Within HSE06@PBE, Zn3CdMg2O6 [#156] (+2% biaxial strain parallel to (11-20), zero out-of-plane strain) is found to have a calculated smallest direct gap of 2.555 eV. half-Heusler TiPtGe [F-43m] (+0.8% biaxial strain in the (001) plane) was studied in GLLB-SC, where its hole mass (harmonic mean over directions) equals 0.616 m_e. Within r²SCAN, PX-phase TiPbO3 is found to have a lattice constant a of 12.47 Å, a lattice constant c of 3.790 Å, a density of 6.832 g/cm³, a mean distance to the nearest neighbour of 1.918 Å, a shortest distance from Ti to its first shell of neighbours of 1.774 Å and a longest distance from Ti to its first shell of neighbours of 1.957 Å. In experiments on TiPbO3 (I4/m), a = 12.385, c = 3.82 Å (293 K, synchrotron powder diffraction). In experiments on TiPbO3 (macedonite, tetragonal, P4mm), the density is 7.82 g/cm³ (natural mineral). Within r2SCAN+D4, ordered KI0.5Br0.5 [#123] is found to have an elastic constant C33 of 41.35 GPa and an elastic constant C44 of 4.48 GPa. 1T-TaTe2 [#164] was studied in PBE+D3(BJ), where its volume equals 25.6 Å³/atom. Experimentally, TaTe2 (C2/m) has a volume of 26.32 Å³/atom (diffraction). Ni3Pd4 [#166] (+3% biaxial strain parallel to (0001), zero out-of-plane strain) was studied in MACE-MPA-0 (machine-learned potential), where its energy relative to the unstrained cell equals 26.40 meV/atom and its mean in-plane stress, positive in tension equals 9.292 GPa. Sb2RuFeO6 [#146] was studied in PET-OMat-S (machine-learned potential), where its volume equals 13.3 Å³/atom. Within GGA-PBE, HfMoN2 [P-3m1] (-3% biaxial strain in the (0001) plane) is found to have a strain normal to the (0001) plane of 1.500 %. Within GGA-PBE, rock-salt YS [#225] (at p = 1 GPa) is found to have a volume of 20.9 Å³/atom. When YS (Fm-3m) at ambient pressure is measured, the volume is 20.65 Å³/atom (diffraction). A sheet of VS2 was studied in r²SCAN, where its mean in-plane Young's modulus of the sheet equals 99.87 N/m and its largest spin moment on one atom equals 0.931 μB. ScBi2SbTe6 [R3m] (+1.2% biaxial strain in the (0001) plane) was studied in PBE+D3(BJ), where its hole mass (harmonic mean over directions) equals 0.121 m_e, its energy relative to the unstrained cell equals 1.933 meV/atom and its mean in-plane stress, positive in tension equals 0.807 GPa. SnZrPb2O6 [#38] (-2.25% equibiaxial strain in (100)) was studied in GGA-PBEsol, where its longest distance from O to its first shell of neighbours equals 2.109 Å and its strain normal to the (100) plane equals 1.601 %. Within CHGNet 0.3.0+D3(BJ) (machine-learned potential), AlBNP [#187] is found to have a volume of 15.3 Å³/atom. Within HSEsol, a 2D form of SnSe2 is found to have a calculated band gap of 1.47 eV. VTaN2 [#156] was studied in PET-OMat-S (machine-learned potential) (remark: doubtful: it relaxed to a cell whose proportions differ from the given one's by over 8%), where its shear modulus (Hill average) equals 30.11 GPa, its Young's modulus (Hill average) equals 86.41 GPa, its elastic constant C11 equals 258.4 GPa, its elastic constant C12 equals 193.2 GPa, its elastic constant C13 equals 196.6 GPa and its elastic constant C33 equals 304.3 GPa. InCuO2 [#160] was studied in GGA-PBE, where its formation energy equals -0.89 eV/atom.